DFT results

In experiments on MgAlO(BO3) (Pnma), the volume is 8.66 Å³/atom (diffraction). We ran r²SCAN on MgAlO(BO<sub>3</sub>) (Ccc2) and found that its atomic volume is 11.1 Å3/atom. Experimentally, Cu2FeGeS4 (I-42m) has a volume of 18.63 Å³/atom (diffraction). When Cu<sub>2</sub>FeGeS<sub>4</sub> (Pmn2<sub>1</sub>) is calculated with r²SCAN, the atomic volume is 18.5 Å3/atom. We ran HSEsol on CdAsP (Pna21) and found that its atomic volume is 24.5 Å3/atom. We ran r2SCAN+rVV10 on Cu<sub>2</sub>MgSnTe<sub>4</sub> (I-4) and found that its atomic volume is 29.5 Å3/atom. When Sm<sub>4</sub>Ni<sub>3</sub>Rh (Pmm2) is calculated with r²SCAN, the atomic volume is 21.1 Å3/atom. When Ca<sub>2</sub>Al<sub>3</sub>Ge (Cm) is calculated with r2SCAN+rVV10, the atomic volume is 21.9 Å3/atom. When Sr<sub>2</sub>Zn<sub>3</sub>Ge (Cm) is calculated with r²SCAN, the atomic volume is 23.2 Å3/atom. We ran r2SCAN+U on Ni<sub>3</sub>Fe<sub>2</sub>(SeO<sub>3</sub>)<sub>6</sub>·2H<sub>2</sub>O (P-1) and found that its atomic volume is 12.2 Å3/atom. When Ta<sub>3</sub>Se<sub>2</sub> (I4/mmm) is calculated with optB86b-vdW, the atomic volume is 19.4 Å3/atom. When In<sub>3</sub>PS<sub>3</sub> (Pmn2<sub>1</sub>) is calculated with LAK, the atomic volume is 28.0 Å3/atom. We ran HSE06 on Pb3Dy14S24 (C2) and found that its atomic volume is 21.6 Å3/atom. We ran r²SCAN on LuPt5 (Cmmm) and found that its atomic volume is 16.2 Å3/atom. In experiments on Al6C3N2 (R-3m), the volume is 11.08 Å³/atom (diffraction). When Al6C3N2 (R-3m) is calculated with HSE06, the atomic volume is 11.2 Å3/atom. We ran r2SCAN+U on SrCaCrNbO6 (Pc) and found that its atomic volume is 11.9 Å3/atom. We ran r²SCAN on La<sub>3</sub>Pt<sub>4</sub>In<sub>7</sub> (C2/m) and found that its atomic volume is 23.2 Å3/atom. We ran r²SCAN on Zr<sub>5</sub>CrSb<sub>2</sub> (I4/mcm) and found that its atomic volume is 21.6 Å3/atom. We ran r²SCAN on TiTa<sub>3</sub>N<sub>4</sub> (Pm-3m) and found that its atomic volume is 10.4 Å3/atom. Experiment gives Cr2F5 (C2/c) a volume of 12.87 Å³/atom (diffraction). When dichromium pentafluoride (C2/c) is calculated with r2SCAN+U+rVV10, the atomic volume is 12.4 Å3/atom. Experiment gives CaNb2O4 (Pbcm) a volume of 12.55 Å³/atom (diffraction). When CaNb<sub>2</sub>O<sub>4</sub> (Pbcm) is calculated with r2SCANh, the atomic volume is 12.5 Å3/atom. When SrAg<sub>4</sub>Cd (P-6m2) is calculated with r²SCAN, the atomic volume is 22.3 Å3/atom. Experimentally, FeSi2 (P4/mmm) has a volume of 12.88 Å³/atom (diffraction). We ran r²SCAN on fluorite-type iron disilicide and found that its atomic volume is 12.9 Å3/atom. We ran r²SCAN on Ta<sub>3</sub>Co<sub>5</sub>B<sub>2</sub> (P4/mbm) and found that its atomic volume is 11.5 Å3/atom. As measured, LiBeP (P4/nmm) has a volume of 13.15 Å³/atom (diffraction). When LiBeP (P4/nmm) is calculated with r²SCAN, the atomic volume is 13.1 Å3/atom. We ran r2SCAN+U on ordered Hf<sub>0.5</sub>Ti<sub>0.5</sub>O<sub>2</sub> (P2/c) (no spin) and found that its atomic volume is 11.1 Å3/atom. When GaAl<sub>2</sub>P<sub>3</sub> (Cc) is calculated with HSE06+D3, the atomic volume is 19.8 Å3/atom. When Ga<sub>2</sub>Si (I4<sub>1</sub>/amd) is calculated with r²SCAN, the atomic volume is 17.0 Å3/atom. Experimentally, LaAgTiO4 (P4/nmm) has a volume of 13.31 Å³/atom (diffraction). We ran r2SCAN+U on LaAgTiO<sub>4</sub> (P4/nmm) and found that its atomic volume is 13.4 Å3/atom. In experiments on Sb2TeSe2 (R3m), the volume is 28.79 Å³/atom (diffraction). We ran r2SCAN+D3 on Sb<sub>2</sub>TeSe<sub>2</sub> (R-3m) and found that its atomic volume is 28.9 Å3/atom. When RbMoBr<sub>3</sub>Cl<sub>3</sub> (Cm) is calculated with r2SCAN+U+rVV10, the atomic volume is 31.7 Å3/atom. In experiments on Na3BS3 (C2/c), the volume is 20.90 Å³/atom (diffraction). When sodium orthothioborate (C2/c) is calculated with r²SCAN, the atomic volume is 20.5 Å3/atom. We ran r²SCAN on BiSnSbO<sub>6</sub> (P312) and found that its atomic volume is 13.7 Å3/atom. We ran rev-vdW-DF2 on Mg<sub>2</sub>Al<sub>2</sub>Se<sub>4</sub>S (P3m1) and found that its atomic volume is 22.8 Å3/atom.